## NbMn2Al (Fm-3m), on the lattice of NbRu2Al
AM05 results
density of states within about 0.2 eV of the Fermi level: 0.865 states/eV per atom
mean Fermi velocity: 2.056 10⁵ m/s
spin polarisation near the Fermi level: -93.19 %
largest spin moment on one atom: 1.221 μB

## Ti3VSi2Ge2 (Pmmm)
GGA-PBE results
energy of formation: -0.40 eV/atom

## Al3GaN2As2 (Fmm2)
GGA-PBE results
volume: 16.3 Å³/atom

## full-Heusler Ni2MnGe
GGA-PBEsol results
net moment: 0.99 μB/atom

## BaSrHf2O6 (P4/mmm), -1.6% biaxial strain in the (110) plane
PET-OMAD-S (machine-learned potential) results
volume: 13.7 Å³/atom

## L10 PtZn, -3.6% biaxial strain in the (001) plane
MACE-MPA-0 (machine-learned potential) results
lowest optical phonon at the zone centre (negative if imaginary): 133.0 cm⁻¹

## InBr (Cmcm), +2% uniaxial strain along [100]
rev-vdW-DF2 results
volume: 32.3 Å³/atom
expt.: unstrained InBr (Cmcm): volume 32.67 Å³/atom (diffraction)

## Ba2IrO4 (I4/mmm), +1.5% uniaxial strain along [100]
MACE-MPA-0 (machine-learned potential) results
remark: without LO-TO splitting
top optical phonon: 501 cm-1

## TiO2 (Pca21), at 6 GPa
r2SCAN meta-GGA results
volume: 10.0 Å³/atom
expt.: TiO2 (P42/mnm) at ambient pressure: volume 10.41 Å³/atom (diffraction)

## ordered Cd0.5Hg0.5S (P3m1), +2.4% biaxial strain in the (10-10) plane
GGA-PBEsol results
energy relative to the unstrained cell: 6.751 meV/atom
mean in-plane stress, positive in tension: 1.885 GPa

## TaSbO5 (Cmcm), at 6 GPa
HSE06@PBE results
calculated band gap: 3.90 eV

## Co3Fe2VO8 (R-3m)
PBE+U results
volume: 10.8 Å³/atom

## In2AlSbAs2 (P3m1)
GGA-PBEsol results
density: 5.150 g/cm³
mean distance to the nearest neighbour: 2.584 Å
lattice constant a: 4.309 Å
lattice constant c: 10.59 Å
mean distance from the Sb site to its 4 nearest neighbours: 2.754 Å

## TiVO4 (Pmn21), +1% biaxial strain in the (001) plane
GGA-PBE results
density of states within about 0.4 eV of the Fermi level: 0.346 states/eV per atom
spin polarisation near the Fermi level: 95.99 %
largest spin moment on one atom: 0.979 μB

## Sc4N3F3 (C2), -1% uniaxial strain along [100]
GGA-PBE results
hole mass (harmonic mean over directions): 2.732 m_e

## Li2MgTl (Fm-3m)
PET-OMat-S (machine-learned potential) results
volume: 19.2 Å³/atom
expt.: volume 19.68 Å³/atom (diffraction)

## In2Ga2AlN5 (I-4m2)
PET-OMAD-S (machine-learned potential) results
elastic constant C44: 100.1 GPa

## W2MoO9 (P-3m1), +2.4% biaxial strain in the (11-20) plane
PET-OMat-S (machine-learned potential) results
energy relative to the unstrained cell: 19.39 meV/atom
mean in-plane stress, positive in tension: 8.758 GPa

## ScGe2SbSe5 (P3m1)
rev-vdW-DF2 results
density: 5.406 g/cm³
mean distance to the nearest neighbour: 2.745 Å
lattice constant a: 3.961 Å
lattice constant c: 15.98 Å
mean distance from the Se site to its first shell of neighbours: 2.826 Å

## YLaCo2Si2 (P4mm), at 4 GPa
GGA-PBE results
calculated band gap: 0.00 eV

## Bi2Te3 (bismuth telluride) (R-3m), -1.5% biaxial strain in the (0001) plane
PBE+D3(BJ) results
mean electron mass: 0.09 m_e
expt.: unstrained Bi2Te3 (tetradymite, R-3m): electron mass 0.58 m_e (density-of-states)

## LaBiTi2O6 (P4/mmm), at 4 GPa
GGA-PBE results
calculated band gap: 0.00 eV

## antifluorite potassium selenide (Fm-3m), +1.5% biaxial strain in the (001) plane
GGA-PBEsol results
energy relative to the unstrained cell: 1.659 meV/atom
mean in-plane stress, positive in tension: 0.498 GPa

## TiCrP (P-62m), at 5 GPa
rSCAN results
calculated band gap: 0.00 eV

## InGaAlP3 (P3m1)
PET-OMat-S (machine-learned potential) results
elastic constant C44: 35.46 GPa
Poisson's ratio (Hill average): 0.262
Vickers hardness (empirical estimate): 6.055 GPa
longitudinal speed of sound in a polycrystal: 5.784 km/s
transverse speed of sound in a polycrystal: 3.283 km/s
elastic Debye temperature: 384.1 K

## YTe (P-6m2)
r2SCAN meta-GGA results
volume: 29.6 Å³/atom
expt.: YTe (Fm-3m): volume 28.57 Å³/atom (diffraction)

## YScO3 (yttrium scandate) (P3m1)
GGA-PBE results
energy of formation: -3.43 eV/atom

## parkerite-type Pd3Bi2Se2, +1% biaxial strain in the (100) plane
GGA-PBE results
lattice constant a: 11.93 Å
lattice constant b: 8.654 Å
lattice constant c: 8.622 Å
density: 9.283 g/cm³
mean distance to the nearest neighbour: 2.599 Å
shortest distance from Se to its first shell of neighbours: 2.486 Å
expt.: Pd3Bi2Se2 (C2/m): a = 11.748, b = 8.433, c = 8.422 Å (293 K, X-ray powder diffraction, on the paper's own axes)

## FePt2Mn (Pmmm), -2% uniaxial strain along [010]
GGA-PBEsol results
lattice constant a: 2.747 Å
lattice constant b: 3.590 Å
lattice constant c: 5.486 Å
density: 15.38 g/cm³
mean distance to the nearest neighbour: 2.640 Å
shortest distance from Pt to its first shell of neighbours: 2.636 Å

## YScGaN3 (P3m1), -1% biaxial strain in the (0001) plane
HSE06 hybrid DFT results
calculated smallest direct gap: 2.910 eV

## SnSi3Ge4 (Cm), Cm order with 46% unlike pairs
r2SCAN meta-GGA results
volume: 22.9 Å³/atom

## Pb2ZrGeO6 (Amm2), -3.6% biaxial strain in the (100) plane
r2SCAN meta-GGA results
remark: without LO-TO splitting
top optical phonon: 727 cm-1